Within HSE06@PBE, Hf3SiO8 (Immm) (-0.75% biaxial strain in the (100) plane) is found to have a computed E$_{g}$ of 4.62 eV.
Within PBE, ScNbO$_{4}$ (#115) (P = 6 GPa) (remark: doubtful) is found to have an electron effective mass of 0.62 m_e.
Within rev-vdW-DF2, BiGaSe$_{2}$Te (#156) is found to have a formation energy of -0.29 eV atom⁻¹.
IrCo (#166) (-0.8% (11$\bar{2}$0) biaxial strain) was studied in PBEsol, where its net magnetic moment μ equals 0.00 Bohr magnetons per atom.
Within PBE, Pb$_{3}$STe$_{2}$ (#139) (+1.6% (001) biaxial strain) is found to have a total energy per atom referenced to zero strain of 5.378 meV/atom and an average in-plane stress (tensile positive) of 1.594 GPa.
As measured, BaTiO3 (R3m) has a volume of 12.83 Å³/atom (diffraction). Within r2SCAN, rhombohedral BaTiO$_{3}$ is found to have a V/N of 13.0 A^3/atom.
Ti$_{8}$C$_{5}$ (#166) (+0.5% (11$\bar{2}$0) biaxial strain) was studied in r²SCAN+D3(BJ)-ATM, where its N(E) within ~0.4 eV of E$_{F}$ equals 0.472 states/eV per atom, its total energy per atom referenced to zero strain equals 0.786 meV/atom and its average in-plane stress (tensile positive) equals 1.985 GPa.
TiWO$_{5}$ (#31) (-2.4% (001) biaxial strain) was studied in PET-OMAD-S (machine-learned potential), where its V/N equals 12.7 A^3/atom.
Within AM05, Ti$_{2}$MoN$_{3}$ (#71) is found to have a N(E) within ~0.2 eV of E$_{F}$ of 0.441 states/eV per atom.
Within LDA, FeCo2NiB4 (Pm) (+2% biaxial strain in the (010) plane) is found to have a N(E) within ~0.2 eV of E$_{F}$ of 0.332 states/eV per atom, a total energy per atom referenced to zero strain of 8.784 meV/atom and an average in-plane stress (tensile positive) of 8.937 GPa.
Within PBE+U, Zn$_{2}$Ta$_{2}$CrO$_{8}$ (#15) is found to have a formation energy of -2.65 eV atom⁻¹.
Within GLLB-SC, PbGe3Se4 (Pm) is found to have an electron effective mass of 0.47 m_e.
C$_{3}$Si (#115) (+2% equibiaxial strain in (001), other strain components zero) was studied in HSE06, where its computed E$_{g}$ equals 2.51 eV.
Within r2SCAN, ZrW$_{5}$N$_{6}$ (#162) (-1% uniaxial deformation along [1$\bar{1}$00]) is found to have a computed E$_{g}$ of 0.00 eV.
Within Tersoff (force field), ordered Si$_{0.5}$Ge$_{0.5}$ (#166) is found to have a V/N of 21.3 A^3/atom.
Within PBEsol, Ca$_{3}$MgF$_{8}$ (#65) (-3% (010) biaxial strain) is found to have a computed lowest direct bandgap of 6.948 eV.